Simulation summary

Task: estimate the LAK result for AgLi7O4 (Cm) (remark: doubtful: it includes the strain energy of another functional's geometry).
Answer: formation energy -1.73 eV/atom

Task: estimate the PBE result for ordered Hf0.2Ti0.8N (I4/m) (uniaxial strain ε = +2% along [001]).
Answer: DOS near E_F (about ±0.2 eV) 0.437 states/eV per atom, total energy per atom referenced to zero strain 5.974 meV per atom and uniaxial tensile stress (negative in compression) 9.619 GPa

Q: What does PBEsol give for Mg2Co3Ni3C2 (P-4m2)?
A: The DOS near E_F (about ±0.2 eV) is 0.551 states/eV per atom.

Q: What does PBEsol give for Co2CuPtAl4 (P1)?
A: The V/N is 12.8 Å3/atom.

Q: What does MACE-MPA-0 (machine-learned potential) give for Co3Ag2Cu (P3m1) (biaxially strained by +1.6% in the (0001) plane)?
A: The total energy per atom referenced to zero strain is 6.129 meV per atom and the mean biaxial stress (tension positive) is 4.268 GPa.

Q: What does LDA give for In2GaP3 (Imm2) (uniaxial strain ε = +0.75% along [100])?
A: The distance from P to its farthest first-shell neighbor is 2.526 angstrom and the average strain perpendicular to the loading direction is -0.198 %.

Task: estimate the revTPSS result for KSn4P3O12 (R3c) (biaxially strained by +2.4% in the (0001) plane) (remark: doubtful: the cells may differ in a second way, such as a distortion that only some of them made, so their differences needn't come from the stated change).
Answer: m_h* (harmonic average over directions) 2.304 m_e

Q: What does PBE give for Pb2Si4C3Ge3 (P3m1)?
A: The DOS near E_F (about ±0.4 eV) is 0.129 states/eV per atom.

Task: estimate the PBE result for tetragonal CsPb2Br5 (I4/mcm).
Answer: cell parameter a 8.603 angstrom, c lattice constant 16.07 angstrom, mass per unit volume 5.289 g/cm3 and average nearest-neighbor distance ⟨d_NN⟩ 3.072 angstrom
Experiment gives it a = 8.493, c = 15.179 Å (layered tetragonal, single crystal, 300 K, single-crystal XRD).

Q: What does BLYP give for PdNi3GeSi3 (Pm)?
A: The formation energy is -0.24 eV/atom.

Q: What does r²SCAN give for ordered Hf0.25Ti0.75O2 (Pmmm) (remark: doubtful)?
A: The electron band mass is 1.00 m_e.

Task: estimate the PBE result for Ag5CuSn2 (Pmm2).
Answer: DOS near E_F (about ±0.2 eV) 0.268 states/eV per atom

Q: What does PBEsol give for hexagonal zinc telluride (P6_3mc) (remark: doubtful)?
A: The mean electronic dielectric constant ε_∞ is 8.797.
As measured, ZnTe (sphalerite, F-43m) has an electronic permittivity of 7.28.

Q: What does PBE+U give for Sr2B2CrO7 (P-42_1m)?
A: The cell parameter a is 7.528 angstrom and the c lattice constant is 5.110 angstrom.

Q: What does PBEsol give for Co3Pt2Si10 (I4/mmm)?
A: The DOS near E_F (about ±0.4 eV) is 0.235 states/eV per atom.

Task: estimate the optB88-vdW result for ordered In0.5Ga1.5O3 (R3) (remark: doubtful: it includes the strain energy of another functional's geometry).
Answer: formation energy -1.90 eV/atom